Computed values

With hybrid DFT (HSE06), we obtain for CaTl2I4 (C2/m) (-2.4% uniaxial strain along [010]) a calculated band gap E_g of 3.13 eV. With HSEsol, we obtain for Tl2SrPbBr6 (R3) a calculated band gap E_g of 4.22 eV. With DFT (r2SCAN), we obtain for KLi2VO4 (I-42m) a calculated band gap E_g of 4.20 eV. Calculations on Ca2ZnRu2 (C2/m) with PBEsol+DMFT yield a calculated band gap E_g of 0.00 eV. Calculations on BeHF (I212121) with r2SCAN0 yield a calculated band gap E_g of 8.90 eV. Calculations on AlAsO4 (F-43m) with r2SCAN-L yield a calculated band gap E_g of 4.29 eV. With hybrid DFT (HSE06), we obtain for Na3Li3H4At2 (C222) a calculated band gap E_g of 3.92 eV. Calculations on β-cristobalite SiO2 (I-42d) with DFT (r2SCAN) yield a calculated band gap E_g of 6.53 eV. Experimentally, SiO2 (P3121) has a band gap of 8.6 eV (XPS valence edge plus core-level electron energy loss onset). With DFT (LDA), we obtain for Ga4Bi2AsSb (P3m1) a calculated band gap E_g of 0.00 eV. Calculations on BeCu2SiSe4 (I-42m) with hybrid DFT (HSE06) yield a calculated band gap E_g of 1.73 eV. Calculations on Al5P2As2Sb (I-4m2) with DFT (LDA) yield a calculated band gap E_g of 0.83 eV. Calculations on 2H-CuAlO2 with DFT-PBEsol yield a calculated band gap E_g of 1.97 eV. Calculations on BaMoN2 (P4/nmm) (in the unit cell of BaSnN2) with PBEsol+DMFT yield a calculated band gap E_g of 0.00 eV. With HSE03, we obtain for Ag3Cu2In (P-6m2) a calculated band gap E_g of 0.00 eV. With hybrid DFT (HSE06), we obtain for Ga2BAlN3As (Pm) a calculated band gap E_g of 1.05 eV. Calculations on CaMg5Se6 (C2/m) ((100) biaxial strain, ε = +1%) with r2SCAN+rVV10 yield a calculated band gap E_g of 2.71 eV. With hybrid DFT (HSE06), we obtain for LaYO3 (P3m1) ((0001) biaxial strain, ε = -1.5%) a calculated band gap E_g of 5.58 eV. With hybrid DFT (HSE06), we obtain for Ta4VCN4 (P3m1) a calculated band gap E_g of 0.00 eV. Calculations on monoclinic Ag2CO3 with hybrid DFT (HSE06) yield a calculated band gap E_g of 1.90 eV. In the lab, it shows a band gap of 2.5 eV (monoclinic). Calculations on BaCaGa (P-1) with DFT-PBEsol yield a calculated band gap E_g of 0.00 eV. Calculations on TiSiO4 (I-4m2) with hybrid DFT (HSE06) yield a calculated band gap E_g of 3.63 eV. Calculations on Ca2Au2SeTeF2 (P4mm) (in the unit cell of Ca2Ag2SeTeF2) with hybrid DFT (HSE06) yield a calculated band gap E_g of 1.01 eV. Calculations on ZnGaAsO (Pca21) with DD-PBE0 yield a calculated band gap E_g of 0.98 eV. Calculations on Ga3BP4 (R3m) (uniaxial strain ∥ [0001]: +1%) with hybrid DFT (HSE06) yield a calculated band gap E_g of 1.61 eV.